## alpha-tungsten diphosphide(100) surface, 7.4 Å slab
PBE results
work function: 4.71 eV

## monoclinic NiPdSi2(010) surface (P21/m), 10.1 Å slab
PBE results
work function: 4.68 eV

## tetragonal NbTiN2(001) surface (I41/amd), 8.6 Å slab
PBEsol results
work function: 2.94 eV

## hexagonal MoNb2CN2(11-20) surface (P-6m2), 5.9 Å slab
PBE results
work function: 4.09 eV

## monoclinic ZrHfSe2Te2 (Pm), freestanding sheet, 1-layer
PBEsol results
work function: 4.96 eV

## palladium diarsenide, thin (001)-oriented layer, t ≈ 9 Å, outermost As atoms replaced with P
r²SCAN results
work function: 4.78 eV

## monoclinic molybdenum(IV) telluride (P21/m), freestanding sheet, 2-layer
LDA results
work function: 4.67 eV
measured: MoTe2 (1T' (monoclinic), P21/m): work function = 4.5 eV (film, UPS)

## HfFeSi (Pnma), (010) surface, 5.9 Å film
r²SCAN results
remark: doubtful
work function: 4.49 eV

## indium monoantimonide, thin (110)-oriented layer, t ≈ 9 Å, outermost Sb atoms replaced with N
PBE results
work function: 4.65 eV

## SnVSe3S, freestanding sheet
PBEsol results
work function: 5.40 eV

## monoclinic Ag2ScLi2(110) surface (C2/m), 10.4 Å slab
PBE results
work function: 2.75 eV

## hexagonal WTa2N3(10-10) surface (P-62m), 4.5 Å slab
PBE results
work function: 4.52 eV

## orthorhombic NiCoGeSi(010) surface (Pmc21), 17.3 Å slab
r²SCAN results
work function: 4.39 eV

## tetragonal AgZr2(001) surface (I4/mmm), 11.9 Å slab
PBE results
work function: 3.78 eV

## orthorhombic WZrGe2Si2(010) surface (Amm2), 4.8 Å slab
r2SCAN+D3(BJ) results
work function: 4.10 eV

## EuGe2-type CaSi2 (P-3m1), (11-20) surface, 5.8 Å film
PBE results
work function: 4.23 eV

## indium mononitride, thin (110)-oriented layer, t ≈ 8 Å, outermost In atoms replaced with Al
PBEsol results
work function: 5.01 eV

## TiAl2 (Cmmm), (100) surface, 3.9 Å film
PBE results
work function: 4.16 eV

## trigonal Ni2Co(0001) surface (P-3m1), 12.0 Å slab
r²SCAN results
work function: 4.72 eV

## Zr2CSn MAX phase(11-20) surface, 6.7 Å slab
PBEsol results
work function: 3.31 eV

## orthorhombic TaTiSi4(010) surface (Amm2), 5.3 Å slab
r2SCAN+SOC results
work function: 4.69 eV

## NiFe (R-3m), (11-20) surface, 3.7 Å film
PBEsol results
work function: 4.39 eV

## YMnAl (P4/nmm), (100) surface, 4.2 Å film
r²SCAN results
remark: doubtful
work function: 3.52 eV

## ordered W0.5Mo0.5Si2, thin (100)-oriented layer, t_film ≈ 8 Å, surface ∥ parent {001}_tet, Ge replacing the outermost Si
AM05 results
work function: 4.29 eV

## tantalum(III) nitride, thin (10-10)-oriented layer, t ≈ 8 Å, outermost Ta atoms replaced with Hf
PBE results
work function: 3.76 eV

## oP10-chromium tetraboride(010) surface, 8.2 Å slab
LDA results
work function: 6.13 eV

## W, (111) film, about 7 Å thick
optB86b-vdW results
work function: 4.51 eV

## 1T-rhodium ditelluride(11-20) surface (P-3m1), 9.8 Å slab
r²SCAN results
work function: 5.07 eV

## TaGa3 (I4/mmm), (100) surface, 9.5 Å film
PBEsol results
work function: 4.51 eV

## orthorhombic AlTiAs(010) surface (Fdd2), 8.9 Å slab
r2SCAN+rVV10 results
work function: 3.87 eV

## moly disulfide, Br(S) defect in a sheet, 1 out of 24
r²SCAN results
remark: doubtful
work function: 4.47 eV

## monoclinic VTiGe2Si2(100) surface (C2), 6.3 Å slab
LDA results
work function: 4.50 eV